DFT results

At the DFT (LDA) level, orthorhombic LaTaO₄ (+1.5% (001) biaxial strain) shows a volume of 13.3 Å³/atom. Experiment gives unstrained LaTaO4 (Cmc21) a volume of 13.70 Å³/atom (diffraction).
According to vdW-DF-cx, HfMoO₄ (P4/mmm) (remark: not the ground state; doubtful: it includes the strain energy of another functional's geometry) has an energy of formation of -2.74 eV/atom.
According to DFT-PBE, Hf3ZrTa2N6 (C2) (+1.2% uniaxial strain along [001]) has a longest distance from Hf to its first shell of neighbours of 2.295 Å and a mean transverse strain of -0.336 %.
According to PBE0@PBE, Mg₂GeSiN₄ (P2₁) (+1% (010) biaxial strain, out-of-plane dimension fixed) has a calculated band gap of 5.34 eV.
According to MACE-MPA-0 (machine-learned potential), ZnCuIn₄O₈ (F4̄3m) (remark: without LO-TO splitting) has a top optical phonon of 551 cm-1.
According to DFT-PBE, WMoSiN (Pmm2) has a density of states within about 0.2 eV of the Fermi level of 0.422 states/eV per atom, a mean Fermi velocity of 3.690 10⁵ m/s, a shear modulus (Hill average) of 96.43 GPa, a Young's modulus (Hill average) of 256.5 GPa, a Poisson's ratio (Hill average) of 0.330 and a longitudinal speed of sound in a polycrystal of 6.071 km/s.
According to rev-vdW-DF2, PbCdSe₂ (Pmn2₁) has a lattice constant a of 4.163 Å, a lattice constant b of 4.359 Å, a lattice constant c of 12.10 Å, a density of 7.225 g/cm³ and a mean distance to the nearest neighbour of 2.748 Å.
At the PET-MAD-S 1.6 (machine-learned potential) level, Pd₃Cu₃Sn₂ (R3̄m) (at 4 gigapascals) shows a volume of 14.6 Å³/atom.
At the DFT (r2SCAN) level, Mo6BC3 (Amm2) shows a density of states within about 0.2 eV of the Fermi level of 0.542 states/eV per atom.
According to DFT-PBEsol, a sheet of VNBr (on the lattice of NbNBr) (remark: doubtful) has a work function of 5.16 eV.
At the DFT-PBE level, zinc-blende BeS (F-43m) (-3% uniaxial strain along [001]) shows a density of 2.382 g/cm³, a mean distance to the nearest neighbour of 2.104 Å, a shortest distance from Be to its first shell of neighbours of 2.104 Å, a longest distance from Be to its first shell of neighbours of 2.104 Å and a mean transverse strain of 0.889 %. In the lab, unstrained BeS (cubic, F-43m) shows a density of 2.36 g/cm³ (298 K).
At the PET-OMat-S (machine-learned potential) level, Li2FeCl4 (Cmmm) shows a volume of 19.5 Å³/atom.